Computed values

## Au2AlGaS4 (I222)
r2SCAN+D3(BJ) results
calculated smallest direct gap: 1.387 eV

## N (P4_2/mnm), under 1 GPa
HSE06+D3 results
calculated smallest direct gap: 9.124 eV
hole eff. mass (directional harmonic avg.): 4.309 m_e
experimental value: N2 (Pa-3): optical gap = 8.5 eV (film, 6 K, VUV absorption)

## Na2SeS (P63mc), +1.6% biaxial strain in the (10-10) plane
vdW-DF2 results
calculated smallest direct gap: 0.837 eV

## BaZr4O9 (barium zirconium oxide) (Pmmn), using the BaTi4O9 cell parameters
PBEsol results
calculated smallest direct gap: 3.187 eV

## ordered ZnS0.25Se0.75 (Amm2), ε_[010] = -0.5%, uniaxial
LMBJ results
calculated smallest direct gap: 2.899 eV

## ordered Mg1.5Zn0.5PbS2Se (P1), +1.5% equibiaxial strain in (001), other strain components zero
HSE06 results
calculated smallest direct gap: 2.824 eV
energy relative to the unstrained structure: 3.557 meV per atom
mean in-plane stress σ_∥ (positive = tensile): 1.468 GPa

## K3Ag3SbAs (R3m)
HSE06 results
calculated smallest direct gap: 1.877 eV
median photon energy hν for optical transitions: 3.673 eV

## SiGe7 (P-4m2), at 3 GPa
B3PW91 results
calculated smallest direct gap: 1.499 eV

## BaMgSn2O6 (R3)
MS1 results
calculated smallest direct gap: 2.546 eV

## Ta3NbO10 (Cm), -0.8% biaxial strain in the (001) plane
evGW@r2SCAN results
calculated smallest direct gap: 4.072 eV

## Li3NbO4 (I4/mmm)
M11 results
calculated smallest direct gap: 8.149 eV

## ordered Al0.5In0.5TaO4 (Cm), using the InFeTa2O8 cell parameters
HSE06 results
calculated smallest direct gap: 5.969 eV

## HfSn2SSe5 (P3m1)
B1WC results
calculated smallest direct gap: 1.830 eV

## Zr3PtS6Se2 (P3m1)
B3PW91 results
calculated smallest direct gap: 2.166 eV

## TiGeO4 (Cmmm), using the SnGeO4 cell parameters
r²SCAN results
calculated smallest direct gap: 1.384 eV

## MgCd5SeTe5 (P3m1)
HSE06 results
calculated smallest direct gap: 1.578 eV
hole eff. mass (directional harmonic avg.): 0.285 m_e

## 4H-Ge (P6_3/mmc)
PBEsol0 results
calculated smallest direct gap: 1.079 eV

## ordered FeSbSe0.75S0.25 (P1), under 10 GPa
HSE06 results
calculated smallest direct gap: 1.660 eV

## NaLi2Rh3S6 (R-3), +0.8% uniaxial strain along [0001]
DSH results
calculated smallest direct gap: 2.562 eV

## guanajuatite (Bi2Se3), under +0.75% shear between [010] and [001]
HSE06 results
calculated smallest direct gap: 1.515 eV
experimental value: unstrained Bi2Se3 (R-3m): band gap = 0.3 eV (298 K)

## ZrGeSiN4 (Imma), +0.5% biaxial strain parallel to (001)
HSE06 results
calculated smallest direct gap: 1.649 eV

## ordered Cd0.375Hg0.125Zn0.5Se (R3m), under 4.5 GPa
HSE06 results
calculated smallest direct gap: 1.256 eV

## C8H10 (P2_1/c), under 4 GPa
HSE06+D3 results
calculated smallest direct gap: 5.009 eV

## NaPb2GaO4 (sodium lead gallium oxide) (I-42m), using the NaCd2GaO4 cell parameters
optB88-vdW results
calculated smallest direct gap: 1.540 eV

## Li3TaO4 (lithium tantalum oxide) (I-43m)
r2SCAN+SOC results
calculated smallest direct gap: 5.009 eV
experimental value: Li3TaO4 (alloy, Fm-3m): smallest direct gap = 4.95 eV (diffuse reflectance)

## ordered Cd0.375Zn0.625S0.75Te0.25 (P3m1), -0.8% biaxial strain parallel to (0001)
HSE06 results
calculated smallest direct gap: 1.121 eV
energy relative to the unstrained structure: 1.083 meV per atom
mean in-plane stress σ_∥ (positive = tensile): -0.907 GPa

## TiNAt (Pmmn), using the HfNAt cell parameters
HSE06+D3(BJ) results
calculated smallest direct gap: 0.251 eV

## Hg3Zn3SSe5 (P3m1), +1.2% biaxial strain parallel to (0001)
HSE06 results
calculated smallest direct gap: 0.591 eV

## Mg3Nb2S8 (C2/m)
PBEsol results
calculated smallest direct gap: 1.694 eV

## Li3WO3H3 (R3)
HSE06 results
calculated smallest direct gap: 4.940 eV

## MgGeO3 (P21/m), at 3 GPa
r²SCAN results
calculated smallest direct gap: 4.213 eV
experimental value: MgGeO3 (Pbca) at ambient pressure: optical gap = 5.68 eV (polycrystal, 295 K, diffuse reflectance)

## C3Se8 (P-1), under 1 GPa
rVV10 results
calculated smallest direct gap: 1.019 eV